At the revPBE level, the beta-MoSi2(0001) surface (t_film = 11.0 Å) shows a work function φ of 4.05 eV. Experiment gives MoSi2 (I4/mmm) a work function of 4.73 eV.
At the PBE+D3(BJ) level, a sheet of ordered Al0.5In1.5SbBi (Fmm2, no. 42) (layer number N = 1) (remark: doubtful) shows a work function φ of 4.08 eV.
According to PBEsol, the ordered Ta0.5Nb0.5P(100) surface (Imm2, no. 44) (t_film = 10.0 Å) has a work function φ of 4.67 eV.
According to PBE, the CuAl3(11-20) surface (R-3m, no. 166) (t_film = 5.7 Å) has a work function φ of 4.21 eV.
At the LDA level, the (001) surface of WIrO4 (P21/c) (10.4 Å film) shows a work function φ of 5.32 eV.
At the AM05 level, the fct PtFe(110) surface (t_film = 7.6 Å) shows a work function φ of 4.77 eV.
At the rev-vdW-DF2 level, a sheet of 4Hc-TaSe2 (P63mc, no. 186) (number of layers: 4) shows a work function φ of 5.60 eV. Experimentally, TaSe2 (P63/mmc) has a work function of 5.5 eV (film, 4 layers, in-situ ultraviolet photoemission).
At the LDA level, a (110) film of RuFe (roughly 8 angstroms thick) shows a work function φ of 4.83 eV.